Simulation summary

formula & space group & system & functional & volume per atom [Å3/atom] & observed \\
\hline
WPtNi2 & I-4m2 & - & DFT-r2SCAN & 13 & - \\
Nb2C & P-3m1 & - & DFT-PBEsol & 14 & - \\
V2Ir3 & Immm & P = 12 GPa & DFT (LDA) & 13 & - \\
Ta8AlGaGe2 & P422 & - & PET-OMAD-S (machine-learned potential) & 17 & - \\
Ir5Al4Ge & P4/mmm & - & HISS & 13 & - \\
La2InS4Cl & C2/m & - & WC & 23 & - \\
LaPdIn2 & Cmcm & - & MACE-MPA-0 (machine-learned potential) & 24 & volume = 23.24 Å³/atom (diffraction) \\
Na2CaGeCl6 & R3 & - & vdW-DF-C09 & 25 & - \\
FrRbKNaOBr2 & Imm2 & - & DFT (LDA) & 30 & - \\
Sr2Au2AsPO8 & Amm2 & - & r²SCAN+D3(BJ) & 15 & - \\
NbIrCo2 & P4/mmm & +0.8% biaxial strain parallel to (110) & DFT-r2SCAN & 13 & - \\
Pd9AlIn2 & Immm & +2.4% biaxial strain in the (001) plane & DFT-HSE06 & 16 & - \\